First-principles data

C5SnN8 [I-4], pressurized to 6 GPa by PBE -> calculated smallest direct gap 1.354 eV
stannic oxide, 2D sheet, uniaxial strain εyy = +2%, y in-plane and ⊥ shortest lattice vector by HSE06 -> calculated smallest direct gap 4.864 eV
ZnTaSbO6 [F-43m] by HSE03 -> calculated smallest direct gap 0.510 eV
Sc2InN3 [P-3m1] by GW (G0W0@LDA) -> calculated smallest direct gap 3.340 eV
La2PbTiO6 [R-3] by r²SCAN+rVV10 -> calculated smallest direct gap 2.365 eV
3C-SiC [F-43m], +3% biaxial strain in the (111) plane, other dimensions held by PBE0@PBE -> calculated smallest direct gap 6.110 eV [experimental value: unstrained SiC (cubic, F-43m): smallest direct gap 6.0 eV (300 K)]
WMoS2Se2 [P-6m2] by GFN1-xTB (tight binding) -> calculated smallest direct gap 1.420 eV [experimental value: WMoS2Se2 (alloy, P63/mmc): optical gap 1.74 eV (nanostructure, UV-Vis absorbance)]
tetragonal LaOBiS2 by LDA (VWN) -> calculated smallest direct gap 0.819 eV [experimental value: band gap 1.0 eV (tetragonal layered, CeOBiS2 type, powder, diffuse reflectance)]
cadmoselite (cadmium selenide), ε = +3% along [0001], all other strain components zero by PBE -> calculated smallest direct gap 0.407 eV [experimental value: unstrained CdSe (hexagonal, P63mc): band gap 1.74 eV]
cubic PTO [Pm-3m] by mBJ -> calculated smallest direct gap 2.128 eV
SnAsF [F-43m], pressurized to 6 GPa by r²SCANh (remark: doubtful: the run may have ended in a false, metastable or unconverged electronic or spin state) -> calculated smallest direct gap 0.257 eV
MgCdGe2O4 [R3m] by vdW-DF-C09 -> calculated smallest direct gap 1.258 eV
AlBAs2 [R3m], +1.2% uniaxial strain along [1-100] by HSE06@PBE -> calculated smallest direct gap 1.087 eV
Si3CO8 [C2] by PBE0@PBE -> calculated smallest direct gap 8.657 eV
PbHfO3 [Pm-3m], on the lattice of PbTiO3 by PW91 -> calculated smallest direct gap 2.482 eV [experimental value: unstrained PbHfO3 (perovskite, Pbam): band gap 3.4 eV (optical measurement)]
W2S3Se, 2D sheet by r2SCAN -> calculated smallest direct gap 1.984 eV
In2Ga2P3Sb [Amm2] by r2SCAN -> calculated smallest direct gap 0.156 eV
ScGaN2 [P4/mmm], +0.8% uniaxial strain along [110] by HSE03 -> calculated smallest direct gap 0.973 eV
CsAuBr2Cl [Cm], under biaxial strain of +2% in the (100) plane by PBEsol -> calculated smallest direct gap 0.476 eV
In2TeSe [R3m] by r²SCANh -> calculated smallest direct gap 0.783 eV
BiNbO4 [Cmmm] by HSEsol -> calculated smallest direct gap 2.197 eV [experimental value: BiNbO4 (P-1): band gap 3.36 eV (powder, diffuse reflectance)]
HfZr2TiO8 [I-42m], under biaxial strain of -1% in the (110) plane by HSE06 -> calculated smallest direct gap 5.283 eV
Cs3Bi7Se12 [Cm], ε = +2% along [100], all other strain components zero by PBE -> calculated smallest direct gap 0.606 eV
GaSbSeTe2, 2D sheet by HSE06@PBE -> calculated smallest direct gap 1.360 eV